DFT results

* ZnInGa2 (space group P4/mmm, No. 123): r2SCAN volume per atom 19.2 Å^3/atom
* Sr11Sb10 (space group I4/mmm, No. 139): r²SCAN+rVV10 volume per atom 34.0 Å^3/atom; vs observed: volume 33.36 Å³/atom (130 K, diffraction)